DFT results

Measurements on SO2 (Aea2) find a volume of 18.45 Å³/atom (143 K, diffraction).
Q: What does DFT-LDA give for SO2 (space group P21) (remark: doubtful: it relaxed to a cell whose proportions differ from the given one's by over 8%)?
A: The volume is 14.9 Å3/atom.

Q: What does SCAN+rVV10 give for Ru3Zr2Si (space group P-3m1)?
A: The volume is 15.5 Å3/atom.

Task: estimate the r2SCAN+rVV10 result for Co2MgP2 (space group I4/mmm).
Answer: volume 12.4 Å3/atom

Task: estimate the PET-OMAD-S (machine-learned potential) result for ZnInScSe3 (space group Cmcm) (+2% isotropic strain within the (010) plane).
Answer: volume 24.0 Å3/atom

Task: estimate the DFT (PBEsol) result for SnS3 (space group P4/mmm).
Answer: volume 19.9 Å3/atom

Q: What does MACE-MPA-0 (machine-learned potential) give for PbHg5S2Te4 (space group P3m1)?
A: The volume is 35.2 Å3/atom.

Task: estimate the DFT (PBEsol) result for GaInS2 (space group C2/c).
Answer: volume 23.3 Å3/atom

Task: estimate the r2SCAN+SOC result for AuAgNa2Te2 (space group P-6m2).
Answer: volume 26.5 Å3/atom

Task: estimate the DFT (r2SCAN) result for KHIBr (space group P63mc).
Answer: volume 41.2 Å3/atom

Q: What does hybrid DFT (HSE06) give for Cr2MnMo3V6 (space group Cmmm) (-1.2% uniaxial strain parallel to [010])?
A: The volume is 12.9 Å3/atom.

Q: What does rVV10 give for BiGaSe3 (space group R3m)?
A: The volume is 26.3 Å3/atom.

Q: What does DFT-LDA give for In3GaP3As (space group Pm)?
A: The volume is 24.1 Å3/atom.

Q: What does HSE06+D3(BJ) give for Ge4S7Te (space group Pm)?
A: The volume is 19.9 Å3/atom.

Task: estimate the DFT (PBEsol) result for Ba2LaTaO6 (space group C2/m).
Answer: volume 15.8 Å3/atom

Task: estimate the N12 result for CaBa2Se3 (space group P-3m1).
Answer: volume 32.0 Å3/atom

Task: estimate the MACE-MPA-0 (machine-learned potential) result for AgPbBr3 (space group Pm) (+1.2% biaxial strain in the (001) plane).
Answer: volume 39.0 Å3/atom

Task: estimate the BLYP result for AlMgIr2 (space group P4/mmm).
Answer: volume 15.0 Å3/atom

Task: estimate the DFT (PBEsol) result for Ga3Al3P4As2 (space group P3m1).
Answer: volume 21.1 Å3/atom

Task: estimate the DFT (PBEsol) result for Al3RhRu3Nb (space group Amm2).
Answer: volume 13.8 Å3/atom

Q: What does SevenNet-0 (machine-learned potential) give for YMnCo4 (space group F-43m)?
A: The volume is 13.7 Å3/atom.

In the lab, unstrained AgZnPO4 (P21/c) shows a volume of 14.08 Å³/atom (296 K, diffraction).
Task: estimate the revM06 result for silver zinc phosphate (space group I-4) (+1.6% isotropic strain within the (001) plane).
Answer: volume 14.3 Å3/atom

Q: What does SG4 give for Ti3ZrSi4 (space group Cm) (+1% uniaxial strain parallel to [100])?
A: The volume is 15.3 Å3/atom.

Q: What does DFT (r2SCAN) give for TiScNO2 (space group I212121)?
A: The volume is 10.8 Å3/atom.

Task: estimate the N12 result for PtAu (space group P-6m2).
Answer: volume 20.1 Å3/atom

Task: estimate the TM result for GaInNa2Te4 (space group I-42m).
Answer: volume 35.3 Å3/atom

Task: estimate the hybrid DFT (HSE06) result for PdLaSi (space group I41md).
Answer: volume 22.3 Å3/atom

Task: estimate the r2SCAN+rVV10 result for ZnBeSeTe (space group R3m).
Answer: volume 22.6 Å3/atom

Q: What does HSE12s give for Pd8TeS (space group P-4) (-0.8% isotropic strain within the (001) plane)?
A: The volume is 15.8 Å3/atom.

Q: What does DFT (r2SCAN) give for Bi2GaIn (space group P3m1)?
A: The volume is 35.3 Å3/atom.

Q: What does DFT (PBEsol) give for Ca2AuAs (space group R3m)?
A: The volume is 27.1 Å3/atom.

In experiments on Cu (Fm-3m), the volume is 11.49 Å³/atom (180 K, diffraction).
Task: estimate the MEAM (force field) result for 4H-copper (space group P63/mmc).
Answer: volume 11.8 Å3/atom

Task: estimate the DFT (r2SCAN) result for Pb2Cr (space group I4/mmm) (remark: not the ground state).
Answer: volume 26.4 Å3/atom